- SrPrFe2O5F in Imm2: HSE06 hybrid DFT (remark: 4f levels left out) calculated least direct gap 3.53 eV
- Al3SbO6 in P21/m: r2SCAN+rVV10 calculated least direct gap 3.57 eV
- Al2NbO5 in P2_1/c: r2SCAN meta-GGA calculated least direct gap 0.20 eV
- BaLaTaVO6 in P1: HSE06 hybrid DFT calculated least direct gap 2.27 eV
- Ga2MoO6 in Pbcn: r2SCAN meta-GGA calculated least direct gap 2.16 eV
- Cs6MgGe6Si2 in Pbca: HSE06 hybrid DFT calculated least direct gap 2.21 eV, density 3.39 g/cm³, energy above competing phases 19 meV/atom
- PbBeF6 in P-1: HSE06 hybrid DFT calculated least direct gap 4.61 eV
- Ac2Ni3O9 in I23: HSE06 hybrid DFT calculated least direct gap 2.39 eV, density 7.42 g/cm³, energy above competing phases 150 meV/atom
- Fe4W2O9 in C2/c: r2SCAN+U calculated least direct gap 1.46 eV
- PtGa2SiS6 in C2/m: r2SCAN+rVV10 calculated least direct gap 1.33 eV
- Ge3TaSb23Se43 in R3: r2SCAN+rVV10 calculated least direct gap 1.02 eV
- scandium sesquiselenide (Sc2Se3) in R-3c: HSE06 hybrid DFT calculated least direct gap 2.14 eV [measured: Sc2Se3 (Fddd): band gap 2.13 eV]
- TiO2 in I-42d: r2SCANh calculated least direct gap 4.95 eV, density 2.83 g/cm³, energy above competing phases 158 meV/atom [measured: TiO2 (anatase, I41/amd): smallest direct gap 3.98 eV (experiment quoted from earlier work); TiO2 (rutile, P42/mnm): density 4.24 g/cm³ (specific gravity)]
- GaMoO2 in P2_1/m, nonmagnetic calculation: r2SCAN meta-GGA calculated least direct gap 0.71 eV
- CaMg2P2 in P-3m1: HSE06 hybrid DFT calculated least direct gap 3.19 eV
- CoTa2O7 in Pnma: r2SCAN+U+rVV10 calculated least direct gap 1.52 eV
- CuBS2 in Pmc2_1: HSE06 hybrid DFT calculated least direct gap 2.46 eV [measured: CuBS2 (I-42d): optical gap 3.61 eV (at an unstated temperature, by diffuse reflectance, on a powder)]
- NdInSiO5 in P2_1/c, nonmagnetic calculation: r2SCAN meta-GGA (remark: 4f levels left out) calculated least direct gap 3.57 eV
- Cd5InSb2As3 in Cc: HSE06+D3 calculated least direct gap 0.46 eV, density 6.97 g/cm³, energy above competing phases 27 meV/atom
- BaY2TiO6 in Cmcm: r2SCAN meta-GGA calculated least direct gap 2.49 eV
- TiTcO4 in P2_1/c: HSE06 hybrid DFT calculated least direct gap 1.75 eV
- diboron trioxide (B2O3) in Imm2: HSE06 hybrid DFT calculated least direct gap 8.53 eV
- Sb2SeS2 in Pnma: HSE06+D3 calculated least direct gap 1.46 eV, density 5.43 g/cm³, energy above competing phases 7 meV/atom [measured: Sb2SeS2 (alloy, Pnma): band gap 1.42 eV (film, optical transmission)]
- Cr2Ge3O10 in Cm: HSE06 hybrid DFT calculated least direct gap 1.43 eV